First-principles data

In experiments on KCoO2 (tetragonal, P4/nmm), the density is 3.65 g/cm³ (powder, directly measured, not X-ray density). Within r2SCAN, the potassium cobalt oxide KCoO2 (space group P41212) is found to have a ρ_calc of 3.55 g/cm^3, a decomposition energy ΔEd (compound minus competing phases) of 15 meV/atom and a cohesive energy of the solid of 4.26 eV per atom.
Within r²SCAN+U+V (U and V by linear response), the iron chromium sulfide Fe3Cr8S16 (space group P-4m2) (element: Fe) is found to have a largest magnetic moment on any atom calculated with r2SCAN+U+V of 3.86 μB.
Within r²SCAN+rVV10, the barium rhodium iridium nitride Ba2RhIrN2 (space group C2/m) is found to have a calculated energy gap of 0.00 eV.
Within PBE, intermetallic CrNi4Cu2Al (space group I4/mmm) is found to have a net magnetic moment μ of 0.39 μ_B/atom.
Within PBE, intermetallic MgIrPdAl (space group F-43m) is found to have a ρ_calc of 9.91 g/cm^3, a decomposition energy ΔEd (compound minus competing phases) of 87 meV/atom, a cohesive energy of the solid of 4.73 eV per atom and a density of states at the Fermi level of 0.37 per eV per atom.
Measurements on SrI2 (Pbca) find a formation enthalpy of -562 kJ/mol (quoted from a thermochemical compilation). SrI2 (space group Fm-3m) was studied in r2SCAN, where its heat of formation equals -1.90 eV per atom.
the zinc chromium titanium oxide ZnCr2TiO6 (space group R3) was studied in r²SCAN+U, where its net magnetic moment μ equals 0.60 μ_B/atom.
Within r²SCAN+rVV10, the lithium copper antimonide Li2CuSb (space group F-43m) is found to have a calculated direct band gap of 1.50 eV.